Simulation summary

| compound | symmetry | system | expt. | method | volume [Å³ per atom] |
|---|---|---|---|---|---|
| BiTlF<sub>6</sub> | R-3, no. 148 | +1.2% biaxial strain parallel to (10-10) | - | DFT (r2SCAN) | 17.6 |
| BaCu3O4 | Cmmm | +3% uniaxial strain along [001] | unstrained BaCu3O4 (Cmmm): volume 14.80 Å³/atom (diffraction) | DFT (r2SCAN) | 15.3 |
| Pd2B | Pnnm | +1% uniaxial strain along [001] | unstrained Pd2B (Pnnm): volume 12.47 Å³/atom (diffraction) | HSEsol | 12.3 |
| rock-salt tantalum(IV) carbide | - | - | volume 11.04 Å³/atom (diffraction) | PET-OMAD-S (machine-learned potential) | 10.9 |
| Rb<sub>4</sub>K<sub>4</sub>Se<sub>3</sub>S | Pm, no. 6 | - | - | DFT-PBEsol | 34.2 |
| SnHgS<sub>2</sub> | P-3m1, no. 164 | - | - | DFT (r2SCAN) | 26.7 |
| Ni<sub>2</sub>In | Fd-3m, no. 227 | - | Ni2In (P63/mmc): volume 13.56 Å³/atom (diffraction) | OFR2 | 13.4 |
| SiTe2 | Fd-3m | - | - | mBEEF | 27.3 |
| CaLa<sub>2</sub>Ir | R3m, no. 160 | - | - | optB88-vdW | 35.3 |
| BaSr<sub>2</sub>ZnSi<sub>2</sub>O<sub>8</sub> | P-3m1, no. 164 | -1.5% biaxial strain parallel to (11-20) | - | DFT-PBEsol | 12.8 |
| AuGeAs | R3m, no. 160 | - | - | DFT (r2SCAN) | 24.2 |
| La<sub>2</sub>Ge<sub>2</sub>Se | R-3m, no. 166 | - | - | hybrid DFT (HSE06) | 25.8 |
| AgCuZnGeTe4 | I-4 | - | - | r²SCAN+rVV10 | 28.3 |
| AgCuIn | I4mm | - | - | PET-MAD-S 1.6 (machine-learned potential) | 16.8 |
| Ru<sub>2</sub>SiGe<sub>3</sub> | P3m1, no. 156 | - | - | TPSS | 16.8 |
| TiTa<sub>2</sub>W<sub>3</sub> | Cmm2, no. 35 | - | - | DFT (LDA) | 16.0 |
| BeZnSe<sub>2</sub> | Pna2<sub>1</sub>, no. 33 | - | - | MACE-MPA-0 (machine-learned potential) | 20.5 |
| As2SSe2 | C2/m | - | - | PET-OMat-S+D3(BJ) (machine-learned potential) | 21.8 |
| hexagonal tungsten silicide | P6<sub>2</sub>22, no. 180 | - | WSi2 (I4/mmm): volume 13.48 Å³/atom (diffraction) | PET-MAD-S 1.6 (machine-learned potential) | 13.3 |
| Ag2 Be1 Br1 I3 | No. 8 | - | - | SevenNet-l3i5 (machine-learned potential) | 35.5 |
| TiV2SnS8 | P2/m | - | - | HSE06+D3(BJ) | 18.2 |
| In<sub>2</sub>AlAsSb<sub>2</sub> | P3m1, no. 156 | - | - | N12 | 30.4 |
| CaIrGe<sub>2</sub> | R-3m, no. 166 | - | - | OFR2 | 19.1 |
| Zn5S2Se2Te | R3m | - | - | hybrid DFT (HSE06) | 23.0 |
| Ti<sub>3</sub>NbRu<sub>4</sub> | Pmmm, no. 47 | - | - | hybrid DFT (HSE06) | 14.6 |
| InGa<sub>2</sub>AlAs<sub>4</sub> | Amm2, no. 38 | under uniaxial strain of -2% in the [100] direction | - | DFT-PBEsol | 23.8 |
| LaAuInGa<sub>2</sub> | C2, no. 5 | - | - | hybrid DFT (HSE06) | 22.2 |
| ScPtPdIn | F-43m, no. 216 | -1.2% biaxial strain parallel to (111) | - | MACE-MPA-0 (machine-learned potential) | 17.6 |
| LiAgO | Cmmm, no. 65 | - | - | DFT (LDA) | 11.4 |
| SnGe<sub>9</sub> | I-4m2, no. 119 | - | - | r²SCAN+rVV10 | 23.7 |
| Ta3TiRh2 | P4mm | - | - | DFT (LDA) | 15.7 |
| Co<sub>4</sub>HfGa<sub>3</sub> | Im-3m, no. 229 | - | - | MACE-MPA-0 (machine-learned potential) | 12.9 |